Simulation summary

Hf1 O7 Sr3 Zr1 [I4mm] by GGA-PBEsol → volumetric mass density 6.101 g/cm³, average nearest-neighbour interatomic distance 2.182 Å, lattice parameter along the a axis 4.105 Å, cell parameter along the c axis 20.82 Å, mean Zr-site bond distance (CN = 6) 2.064 Å
Mo1 Si6 W2 [C222], ε_biax = -3% in the (010) plane, all other strains zero by PET-OMAD-S (machine-learned potential) → E_strain 42.72 meV/atom, avg. in-plane stress (+ = tension) -18.60 GPa
Hf1 O8 Si1 Ti2 [Pmm2] by MACE-MPA-0 (machine-learned potential) (remark: without LO-TO splitting) → highest phonon wavenumber at q = 0 (without LO–TO splitting) 793 1/cm
Cr1 N2 O2 Sc2 [P-6m2] by LAK → electronic density of states near the Fermi level (within about 0.2 eV) 0.123 states/eV per atom, near-EF spin polarization 42.27 %, largest atomic spin magnetic moment 1.941 μB
SrAgSH [P4/nmm] by GGA-PBEsol → formation energy -0.83 eV per atom
Ce1 Cs1 O2 [P4/mmm], uniaxially strained by -1% along [001] by r²SCAN → average band velocity magnitude at EF 1.275 10⁵ m/s, largest atomic spin magnetic moment 0.523 μB
Sb8Se3Te [P3m1] by r²SCAN → mean atomic volume 29.8 A^3/atom
SnMgSiGeN4 [Cm], +2% biaxial strain in the (001) plane, other dimensions held by GGA-PBEsol (remark: doubtful) → reciprocal of the direction-averaged inverse hole effective mass 0.640 mₑ
Mn1 Si2 Sr1 [I4/mmm] by MACE-MPA-0 (machine-learned potential) → lowest optical phonon frequency at Γ (imaginary shown as negative) 72.63 1/cm
Ni1 Te1 [P6₃/mmc], with the lattice vectors of TiTe by GGA-PBEsol → magnetization M 0.00 μB/atom
Li2HfF6 [P-31m] by GGA-PBEsol (remark: doubtful) → effective mass of electrons 3.68 mₑ
N1 Zr1 [P6₃/mmc], ε_biax = +2.25% in the (10-10) plane, all other strains zero by revPBE (remark: doubtful) → average band velocity magnitude at EF 4.402 10⁵ m/s
As1 B1 In1 P1 [Pmm2] by GGA-PBE → volumetric mass density 4.954 g/cm³, average nearest-neighbour interatomic distance 2.223 Å, lattice parameter along the a axis 3.625 Å, b lattice parameter 3.739 Å, cell parameter along the c axis 5.725 Å, mean B-site bond distance (CN = 4) 2.138 Å
Hf2 S3 Se1, sheet by DFT-LDA → electron affinity χ 5.42 eV
Sr2BiTaO6 [Amm2] by r2SCAN+rVV10 → mean atomic volume 22.5 A^3/atom
27R-SiC by LAK → reciprocal of the direction-averaged inverse hole effective mass 0.599 mₑ [experiment: SiC (4H, P63mc): hole mass 1 m_e (density-of-states)]
Ru1 S2 [P6₃/mmc] by PBE+D3(BJ) → mean atomic volume 17.1 A^3/atom [experiment: Ru1 S2 (Pa-3): volume 14.72 Å³/atom (diffraction)]
Co3 Li2 Nb1 O8 [P6₃mc], uniaxial strain ∥ [11-20]: +2.4%, transverse dimensions constant by GGA-PBE (remark: doubtful) → reciprocal of the direction-averaged inverse hole effective mass 4.118 mₑ
Pt1 Rh1 [R-3m], (0001) plane strained biaxially by +0.8% by DFT-LDA → computed band gap 0.00 eV
C3 Ge3 Sn2 [P3m1] by LAK → electronic density of states near the Fermi level (within about 0.2 eV) 0.275 states/eV per atom
Ir1 Li2 O6 Os1 [R3] by DFT-LDA → electronic density of states near the Fermi level (within about 0.2 eV) 0.429 states/eV per atom
Al2 C2 Cr3 Ti1 [P3m1], uniaxial strain ∥ [11-20]: +2.4%, transverse dimensions constant by PET-OMAD-S (machine-learned potential) → E_strain 5.791 meV/atom, uniaxial stress (tension positive) 6.622 GPa
Cd2 Pd1 [I4/mcm] by r²SCAN (remark: doubtful) → electronic density of states near the Fermi level (within about 0.2 eV) 0.240 states/eV per atom
Nb1 O6 Sr2 Ti1 [P4/mmm], (001) plane strained biaxially by -3% by RPBE (remark: doubtful: the k-mesh, or the interpolation on it, may be too coarse) → electronic density of states near the Fermi level (within about 0.2 eV) 0.199 states/eV per atom